DFT results

We ran DFT-r2SCAN on TiNb2C3 [P-3m1] and found that its energy of formation is -0.77 eV/atom.
We ran DFT-r2SCAN on intermetallic Ba2LaPt [P4/nmm, no. 129] and found that its energy of formation is -0.63 eV/atom.
We ran r²SCAN+rVV10 on MgAl2Ge2O8 [P-1] and found that its energy of formation is -2.57 eV/atom.
We ran r²SCAN+rVV10 on tetragonal PbTiO3 [P4mm] and found that its energy of formation is -2.60 eV/atom. As measured, it has a formation enthalpy of -1198.7 kJ/mol (macedonite, 298.15 K).
We ran DFT-r2SCAN on intermetallic TcFe5 [P4/mmm, no. 123] and found that its energy of formation is 0.02 eV/atom.
We ran DFT-PBEsol on B4 MgS and found that its energy of formation is -1.42 eV/atom. Experiment gives MgS (Fm-3m) a formation enthalpy of -79.4 kcal/mol (298 K).
We ran DFT-r2SCAN on In5S5Cl [P2_1/m, no. 11] and found that its energy of formation is -0.79 eV/atom.
We ran DFT-r2SCAN on Sb2O(SO4)2 [P4_12_12, no. 92] and found that its energy of formation is -1.41 eV/atom.
When CuCd2GaTe4 [I-42m] is calculated with DFT-r2SCAN, the energy of formation is -0.43 eV/atom.
We ran optB86b-vdW on α-Li3BN2 and found that its energy of formation is -0.94 eV/atom. Measurements on Li3BN2 (P42/mnm) find a formation enthalpy of -534.5 kJ/mol (high-temperature oxide melt drop solution calorimetry).
When L12 NbAl3 is calculated with DFT-r2SCAN, the energy of formation is -0.32 eV/atom. Experiment gives NbAl3 (I4/mmm) a formation enthalpy of -28.4 kcal/mol (298 K).
When Th3Ga4 [Immm] is calculated with DFT-r2SCAN, the energy of formation is -0.67 eV/atom.